| Formula | Symmetry | System | Theory | Remark | Calculated band-gap energy [eV] | experiment |
|---|---|---|---|---|---|---|
| GeSi2N4 | Pm | - | PBE0@PBE | - | 6.0 | - |
| BiSeI | Pnma | - | PBEsol | - | 1.4 | optical gap = 1.29 eV (roughly, at an unstated temperature, by diffuse reflectance, on a single crystal) |
| Pb5S4Se | Immm | - | LDA | doubtful: the gap is so narrow that the bands may be crossed or inverted | 0.1 | - |
| PbSrO$_3$ | Imma | - | HSE06@PBE | - | 1.0 | PbSrO3 (Pnma): band gap = 1.76 eV (optical) |
| ordered ZnS$_{0.5}$Se$_{0.5}$ | P6$_3$mc | - | r2SCAN | - | 1.9 | - |
| (010)-oriented NbTaLi$_2$O$_6$ surface | Amm2 | 6.6 Å film | HSE06@PBE | - | 6.0 | - |
| Mo$_2$WS$_2$Se$_4$ | Cm | 2D sheet, 1 layer | HSE06@PBE | - | 2.2 | - |
| tetragonal TlInSe2 | I4/mcm | (101) surface, 5.2 Å film | LDA | - | 1.4 | bulk TlInSe2 (I4/mcm): band gap = 1.1 eV |
| CaSi$_2$ | - | (11$\bar{2}$0) surface slab, about 10 Å thick, with La for the outermost Ca | PBE | - | 0.0 | - |
| (11$\bar{2}$0)-oriented Al$_2$AsBi surface | R3m | 8.6 Å film | r2SCAN | - | 1.0 | - |
| (11$\bar{2}$0)-oriented ordered CdSe$_{0.5}$Te$_{0.5}$ surface | P3m1 | 8.9 Å film | GLLB-SC | - | 2.7 | - |
| AlAsO4 | I-4 | - | r2SCAN | - | 4.9 | - |
| ordered Ga$_{0.5}$Al$_{0.5}$P | - | (11$\bar{2}$0) surface slab, about 8 Å thick ({110} on the underlying cubic axes) | PBE | - | 1.3 | - |
| (11$\bar{2}$0)-oriented HgCdSTe surface | R3m | 8.7 Å film | PBEsol | - | 0.9 | - |
| CuPt-ordered InGaAs2 | R3m | - | PBEsol+D3 | - | 0.0 | Ga0.5In0.5As (alloy, F-43m): band gap = 0.75 eV |
| InGaSe2 | R3m | sheet, 2 layers | PBE+D3(BJ) | - | 1.0 | - |
| (110)-oriented zinc-blende Si$_{0.5}$Ge$_{0.5}$ surface | - | 7.9 Å film, hydrogen-capped | HSE06 | - | 2.0 | Si0.5Ge0.5 (alloy, amorphous): optical gap = 1.43 eV (film, hydrogenated a-Si,Ge:H, about 50 at.% Ge, magnetron sputtered, Tauc plot) |
| Fe2AsI | P4mm | - | HSEsol | - | 0.0 | - |
| AgP$_2$VSe$_6$ | C2 | 2D sheet, 1 layer | rev-vdW-DF2 | doubtful: the cells may differ in a second way, such as a distortion that only some of them made, so their differences needn't come from the stated change | 0.0 | - |
| Li$_3$AsO$_4$ | Pmn2$_1$ | - | r2SCAN0 | - | 7.4 | - |
| (110)-oriented zinc-blende SiC surface | - | 4.6 Å film, hydrogen-capped | GLLB-SC | - | 4.5 | bulk SiC (3C, F-43m): band gap = 2.2 eV (bulk) |
| Cd$_2$SrP$_2$ | - | (0001) surface slab, about 15 Å thick (on the ordered crystal's own axes), with Mg for the outermost Cd | GLLB-SC | - | 1.9 | - |
| (11$\bar{2}$0)-oriented AlCo$_2$Si$_2$ surface | P$\bar{3}$m1 | 7.8 Å film | PBEsol | - | 0.0 | - |
| quartz (SiO$_2$) | P3$_1$21 | (0001) facet, 9.1 Å film | LAK | - | 4.2 | bulk SiO2 (quartz, P3121): band gap = 9.3 eV (single crystal, 298 K, indirect) |
| Zn$_4$Cd$_6$S$_6$TeSe$_3$ | P1 | - | PBEsol | - | 0.9 | - |
| GaAlAsSb | Pm | - | rSCAN | doubtful: the gap is so narrow that the bands may be crossed or inverted | 0.1 | - |
| AlInN2 | R3m | - | rev-vdW-DF2 | - | 0.9 | Al0.5In0.5N (alloy, wurtzite, P63mc): optical gap = 2.56 eV (film, sputtered on sapphire, degenerate n-type 10^20-10^21 cm-3, Burstein-Moss shifted) |
| MgAl | Fd-3m | (001) surface, 4.2 Å film | PBEsol | - | 0.0 | bulk MgAl (phase not stated): band gap = 0 eV (metallic, no gap) |
| NbDyO$_4$ | P2/c | - | HSE06 | - | 4.7 | NbDyO4 (monoclinic fergusonite, C2/c): band gap = 4.9 eV (powder, 300 K, diffuse reflectance) |
| (11$\bar{2}$0)-oriented ordered In$_{0.5}$Ga$_{0.5}$N surface | P3m1 | 5.0 Å film | HSE06@PBE | - | 1.6 | In0.5Ga0.5N (alloy, wurtzite, P63mc): band gap = 1.75 eV (film, 295 K, optical absorption) |
| brucite-type CdH$_2$O$_2$ | - | 2D sheet, 4 layers | HSE06@PBE | - | 3.5 | CdH2O2 (P-3m1): band gap = 4.45 eV (nanostructure, 40 nm, optical absorption) |
| IrRhCo$_2$ | Pmm2 | - | RPBE | - | 0.0 | - |